| compound | space group | system | functional | result | lab value |
|---|---|---|---|---|---|
| ordered Cd₀.₅Zn₀.₅S | #8 | +3.6% shear strain between [100] and [010] | PBE | orientationally averaged effective hole mass (harmonic average) 0.407 mₑ | - |
| titanium orthosilicate (TiSiO₄) | #65 | - | PET-OMat-S (machine-learned potential) | volume 9.4 A^3/atom | - |
| rock-salt SnSe | Fm-3m | - | PBE | isotropic aggregate VP 3.878 km/s; polycrystalline transverse sound velocity 2.241 km/s; Debye temperature from elastic constants 244.9 K | SnSe (Pnma): longitudinal speed of sound = 2730 m/s (ultrasonic pulse echo), transverse speed of sound = 1.25 km/s (ultrasonic pulse echo); SnSe (orthorhombic distorted rock salt, Pnma): Debye temperature = 188 K (300 K) |
| NbWMo2Se8 | P3m1 | -1% biaxial strain in the (0001) plane | rev-vdW-DF2 | calculated energy gap 0.00 eV | - |
| AlGa₅N₆ | #8 | -2.4% uniaxial strain along [010] | LDA | electron effective mass m* 0.19 mₑ | - |
| Al₂Ga₄P₃Sb₃ | #115 | -1.2% uniaxial strain along [110] | PBE | calculated energy gap 0.23 eV | - |
| B1 rubidium chloride | - | at 1.5 GPa | LDA | volume 30.6 A^3/atom | RbCl (Fm-3m) at ambient pressure: volume = 35.63 Å³/atom (diffraction) |
| W3MoSe8 | P-6m2 | - | GFN1-xTB (tight binding) | volume 19.0 A^3/atom | - |
| CdSiCS | #156 | -1% uniaxial strain along [0001] | PBEsol | mean ε_trans 0.228 % | - |
| Nb₂BiLiO₆ | #123 | - | PBE | DOS within ~0.2 eV of EF 0.411 states/eV per atom | - |
| WNbS₄ | #8 | +2.4% uniaxial strain along [001] | PBE+D3(BJ) | DOS within ~0.2 eV of EF 0.444 states/eV per atom; energy difference ΔE with respect to the unstrained lattice 5.844 meV/atom; σ (uniaxial, tension positive) 4.684 GPa | - |
| Sn₃HfS₂Se₆ | #156 | +0.8% biaxial strain in the (0001) plane | PBE+D3(BJ) | cell length a 3.800 Å; lattice constant c 23.81 Å; density ρ 5.980 g/cm³; mean nearest-neighbour distance 2.676 Å; shortest center-to-vertex distance in the Sn coordination polyhedron 2.625 Å; largest Sn–ligand distance in the first coordination shell 2.720 Å | - |